r²SCAN+rVV10 run on Cs3Cd2F7 [P21/m] finished: ρ = 5.18 g/cc, energy above the convex hull of competing phases = 39 meV/atom, cohesive energy (E_coh) = 3.70 eV per atom
r²SCAN run on Sc2ON [I4_1/amd] finished: ρ = 4.46 g/cc, cohesive energy (E_coh) = 6.68 eV per atom, DOS at the Fermi level = 0.26 per eV per atom
r²SCAN run on SrLu2ZnO5 [I4/mcm] finished: E_f = -3.1 eV per atom
r²SCAN+U run on orthorhombic NiNd2O4 [Cmce] (remark: 4f levels left out) finished: theoretical energy gap = 2.8 eV
r²SCAN run on Ta3W6As [P4/nmm] finished: average volume per atom = 17 Å^3/atom
HSE run on CrLaS3 [Pnma] finished: theoretical energy gap = 1.3 eV
HSE run on Nb4Tl4O13 [R3m] finished: largest atom-resolved magnetic moment = 0.58 μB, μ_0M_s = 0.08 T, ferromagnetic stabilization energy relative to the lowest competing magnetic order = 77 meV per magnetic atom
r²SCAN run on Co4HfCeB4 [P4/mmm] finished: E_f = -0.5 eV per atom
GGA-PBE run on Cs2MnSe2 [Ibam] finished: largest atom-resolved magnetic moment = 3.99 μB, μ_0M_s = 0.00 T, ferromagnetic stabilization energy relative to the lowest competing magnetic order = -186 meV per magnetic atom
r²SCAN+rVV10 run on InSb-IV [Cmcm] finished: E_f = -0.1 eV per atom [lab value: InSb (F-43m): formation enthalpy -34.1 kJ/mol, or -0.1767 eV/atom (298 K, tin solution calorimetry)]
r²SCAN run on GaFeF6 [Fm-3m] finished: largest atom-resolved magnetic moment = 4.05 μB, μ_0M_s = 0.00 T, ferromagnetic stabilization energy relative to the lowest competing magnetic order = -15 meV per magnetic atom
r²SCAN+U run on RbAgMnF7 [P-31c] finished: largest atom-resolved magnetic moment = 2.51 μB, μ_0M_s = 0.00 T, ferromagnetic stabilization energy relative to the lowest competing magnetic order = -24 meV per magnetic atom